formula  symmetry  case  theory  remark  result  measured
PtPdTe$_4$  P2$_1$/c  (001)-oriented surface, 6.6 Å slab  HSE06  -  calculated band gap 0.55 eV  -
rutile tin dioxide  -  (100)-oriented surface, 9.7 Å slab  HSE06@PBE  -  calculated smallest direct gap 2.984 eV  bulk SnO2 (P42/mnm): band gap = 3.6 eV (bulk)
HfTaCrN3  Imm2  (010) surface, 6.5 Å film  PBEsol  -  work function 3.23 eV  -
Sc$_4$COCl$_4$  -  neutral scandium vacancy (V$_{\mathrm{Sc}}$) (next to 1 C, 3 Cl and 2 O) in a sheet, calculated in a cell of 20 atoms  PBEsol  doubtful  work function 5.13 eV  -
Zn2SSe  P3m1  P substituting for S (site 2 of 2), 25% P  PBE  -  calculated widest gap near the Fermi level 0.492 eV; calculated gap between filled and empty levels 0.000 eV  -
alpha-zirconium  P6$_3$/mmc  (11-20)-oriented surface, 8.1 Å slab  PBEsol  -  work function 2.51 eV  Zr (P63/mmc): work function = 4.05 eV (thermionic)
NbMoSe$_2$Te$_2$  P-6m2  tellurium-site bismuth (Bi$_{\mathrm{Te}}$), 1 of 8 replaced  LDA  doubtful: it includes the strain energy of another functional's geometry  substitution energy 0.54 eV  -
Ga$_2$AlP$_2$Sb  P3m1  (11-20)-oriented surface, 6.1 Å slab  PBE  -  surface energy 0.59 J/m²  -
NaTaO3  R3c  -  PBEsol  -  volume 11.9 Å³ per atom  NaTaO3 (Pnma): volume = 12.54 Å³/atom (diffraction)
B2 cesium iodide  -  (110)-oriented surface, 19.1 Å slab  rSCAN  -  ionization potential 5.21 eV  CsI (Pm-3m): ionisation energy = 6.45 eV (photoelectric threshold)
CaMg$_3$  Fm-3m  magnesium-site gold (Au$_{\mathrm{Mg}}$) (next to 8 Mg), 1 of 24 replaced  r2SCAN  -  density of states within about 0.4 eV of the Fermi level 0.475 states/eV per atom  -
nickel hydride  -  slab cut parallel to the (001) plane, about 9 Å thick, with cobalt in place of the outermost nickel  PBE  -  height between the outermost atoms 8.024 Å; distance from a replaced site to the nearest atom of the rest of the film 1.796 Å  -
PtSSe  P2$_1$/m  2D sheet, N = 3 layers  PBE+rVV10L  -  calculated smallest direct gap 0.597 eV  -
Ga$_5$As$_4$Sb  R3m  -  PBEsol  doubtful: it includes the strain energy of another functional's geometry  formation energy -0.26 eV per atom  -
Y2TaNbO8  P1  -  SevenNet-0 (machine-learned potential)  -  bulk modulus 151 GPa  -
SrCuP  P6$_3$/mmc  -  r2SCAN  -  lattice constant a 4.106 Å; lattice constant c 8.518 Å  a = 4.146, c = 8.376 Å (X-ray diffraction)
In$_3$AlGaN$_2$Sb$_3$  Cm  (010)-oriented surface, 8.0 Å slab  PBE  -  electron affinity 4.24 eV  -
Al$_3$BSb$_4$  P-43m  -  PBE  -  density 4.458 g/cm³; mean distance to the nearest neighbour 2.489 Å; lattice constant a 5.996 Å; mean distance from B to its 4 nearest neighbours 2.376 Å; mean distance from Al to its 4 nearest neighbours 2.678 Å  -
NaLiTa$_2$O$_6$  R3  tantalum-site molybdenum (Mo$_{\mathrm{Ta}}$) (site 1 of 2), 1 of 8 replaced  PBE  doubtful  net spin moment of the cell 0.333 μB; largest spin moment on one atom 0.228 μB  -
V$_3$C$_2$F  P-4m2  vanadium-site tin (Sn$_{\mathrm{V}}$) (4-fold site), 8.33% Sn substitution  PBE  -  lattice constant a 2.796 Å; lattice constant c 8.370 Å; mean distance from the doped site to its 4 nearest neighbours 2.404 Å; change in volume per atom 4.965 %  -
MgZnSi2O6  R3  -  revPBE+D3  -  formation energy -2.36 eV per atom  -
ZrSiO4  Pmc21  -  PBE  -  formation energy -3.03 eV per atom  ZrSiO4 (phase not stated): formation enthalpy = -2033.4 kJ/mol, or -3.5125 eV/atom (298 K)
Ga$_3$AlN$_3$P  Cm  (010)-oriented surface, 5.0 Å slab  r2SCAN  -  mean distance to the nearest neighbour 1.926 Å; distance between the film's outermost nuclei 4.374 Å; shortest distance between two atoms 1.825 Å  -
CoCuAl$_2$  P4/mmm  (110)-oriented surface, 8.1 Å slab  LDA  -  density of states within about 0.2 eV of the Fermi level 0.563 states/eV per atom; largest spin moment on one atom 0.000 μB  -